Computed values

At the HSEsol level, Rb3ReO4 [Imm2] (with the lattice vectors of Cs3ReO4) shows a calculated bandgap of 2.9 eV.

According to r2SCAN, hcp aluminum [P6_3/mmc] (sheared by +1.8% between the [0001] and [11-20] axes) (remark: doubtful: the k-mesh, or the interpolation on it, may be too coarse) has an energy relative to the unstrained structure of 0.692 meV/atom and a shear stress τ of 0.577 GPa.

According to GLLB-SC, HfSiO4 [F-43m] (+2.4% uniaxial strain along [110], other dimensions held) has a calculated minimum direct band gap of 9.284 eV.

According to PET-OMat-S (machine-learned potential), Cd4Pd6SnPb [C2/m] has a formation energy of -0.4 eV/atom.

At the HSE06 level, Ta2SnO6 [C2/c] (at 5 GPa) shows a calculated minimum direct band gap of 3.012 eV and a hole conductivity effective mass (directional harmonic mean) of 1.064 m₀.

According to LDA, FeNi3 [I4/mmm] (on the lattice of FePd3) has an element-resolved orbital moment for the most magnetic element of 0.090 μB.

At the evGW@r²SCAN level, monoclinic zirconia [P2_1/c] shows a calculated bandgap of 5.9 eV. Experimentally, it has a band gap of 5.5 eV.

According to AM05, La2Fe2O3S2 [I4/mmm] (↑↓↑↓ spin stacking of (101) planes) has a magnetization M of 0.0 μB per atom.

According to HSE06+D3, ZnAl2Se4 (zinc aluminum selenide) [R-3m] (+2% (0001) biaxial strain) has an electron band mass of 0.18 m₀.

According to r2SCAN, HfMo3N4 [C2/m] (-3% strain along [001], no Poisson relaxation) has a mean nearest-neighbour distance of 2.157 Å, a minimum first-shell distance around Hf of 2.201 Å and a d_max from Hf to its first coordination shell of 2.227 Å.

According to HSE06, Ga3AlPSb3 [Pmm2] has a formation energy of -0.3 eV/atom.

At the PET-OMat-S (machine-learned potential) level, Cu4CdSnS6 [P2/m] shows a G_H of 27.74 GPa, an isotropic Young's modulus in the Voigt–Reuss–Hill (VRH) scheme of 73.96 GPa, a Poisson's ratio (Hill) of 0.333, an aggregate compressional wave velocity V_P of 4.544 km/s, an aggregate shear-wave velocity V_S of 2.272 km/s and a θ_D from the mean sound velocity of 292.5 K.

At the PBEsol level, Ru2NiCuAl2 [P4mm] shows a volume of 12 Å^3/atom.

According to MACE-MPA-0 (machine-learned potential), Fe5Pt2 [C2/m] has a G_H of 51.33 GPa, an isotropic Young's modulus in the Voigt–Reuss–Hill (VRH) scheme of 141.6 GPa, a Poisson's ratio (Hill) of 0.380, an aggregate compressional wave velocity V_P of 4.700 km/s, an aggregate shear-wave velocity V_S of 2.070 km/s and a θ_D from the mean sound velocity of 294.0 K.

According to MS0, LiLuNiSn [F-43m] has a hole conductivity effective mass (directional harmonic mean) of 0.270 m₀.

At the BEEF-vdW level, HgWO4 (mercury tungstate) [I4_1/a] shows an electron band mass of 0.61 m₀.